{"compound": "Mg2Sc3AlO8", "space_group": "R-3m", "method": "PBEsol", "effective mass of electrons [m_0]": 1.00}
{"compound": "B2 RuGa", "space_group": "Pm-3m", "method": "LDA", "average volume per atom [Å^3/atom]": 13.1, "experimental value": "volume = 13.64 Å³/atom (diffraction)"}